DFT (r2SCAN) predicts that the Nb-Co-Cu compound Nb2Co3Cu (R-3m) has a theoretical band gap of 0.0 eV. DFT (PBEsol) gives RbIBr (Cm) a theoretical band gap of 1.4 eV. PBE0-1/3 gives the barium lead telluride Ba2PbTe3 (P-3m1) (+2% equibiaxial strain in (0001), other strain components zero) a theoretical band gap of 3.2 eV. hybrid DFT (HSE06) gives KCN5O2 (P21/c) a theoretical band gap of 4.3 eV. hybrid DFT (HSE06) gives the Ta-Mo-Ir compound Ta4Mo3Ir (Pmmm) (+2.4% equibiaxial strain in (001), other strain components zero) a theoretical band gap of 0.0 eV. DFT (PBEsol) predicts that the calcium niobium oxide CaNbO3 (Pm-3m) (with the lattice vectors of CaVO3) has a theoretical band gap of 0.0 eV. HSEsol gives KO2I (C2/c) a theoretical band gap of 2.4 eV. HSE06+D3 predicts that SeO2 (P212121) (at 1 GPa) has a theoretical band gap of 4.9 eV. MVS predicts that Ni9GeSb2 (P4/mmm) (uniaxial strain ε = -1% along [001]) has a theoretical band gap of 0.0 eV. DFT (PBEsol) gives the Ta-Ti-Mn compound TaTiMn (Imma) (with the lattice vectors of TaVMn) a theoretical band gap of 0.0 eV. sX-LDA predicts that InBSbAs (Pmm2) has a theoretical band gap of 0.0 eV. hybrid DFT (HSE06) predicts that CdAu2SiS3Te (Cm) has a theoretical band gap of 1.0 eV. GW (G0W0@r²SCAN) predicts that Ga2BPAs2 (Imm2) (+3% equibiaxial strain in (001), other strain components zero) has a theoretical band gap of 1.0 eV. HISS predicts that the Hf-Zr-Co compound Hf2ZrCo (Cmc2_1) has a theoretical band gap of 0.0 eV. HLE17 predicts that ordered WS0.5SeTe0.5 (P3m1) ((0001) in-plane biaxial strain of +0.8%) has a theoretical band gap of 0.5 eV. HISS+SOC predicts that the scandium tantalum carbide Sc2TaC2 (C2/c) (-3% equibiaxial strain in (001), other strain components zero) has a theoretical band gap of 0.0 eV. rSCAN predicts that the Ti-Ru-Co-Ni compound Ti4RuCo4Ni (P4/mmm) has a theoretical band gap of 0.0 eV. rVV10 predicts that C8H10N14O4 (P-1) has a theoretical band gap of 1.8 eV. TM gives BaLi2GeS4 (P-42c) a theoretical band gap of 1.4 eV. Measurements on BaLi2GeS4 (I-42m) find a band gap of 3.66 eV (powder). DFT (r2SCAN) predicts that the Cu-Pb compound Cu8Pb (I4/mmm) (with the lattice vectors of Cu8Ge) has a theoretical band gap of 0.0 eV. HSE03+SOC gives the strontium gold arsenide SrAuAs (P-6m2) ((0001) in-plane biaxial strain of +1.2%) a theoretical band gap of 0.0 eV. DFT (PBEsol) gives the magnesium vanadium nitride MgV3N (Pm-3m) a theoretical band gap of 0.0 eV. HSEsol+SOC gives ScCsH2P2O8 (P2_1/c) (+4.5% strain along [100], no Poisson relaxation) a theoretical band gap of 6.7 eV. WC predicts that the Ni-Al compound Ni3Al5 (C2/m) has a theoretical band gap of 0.0 eV.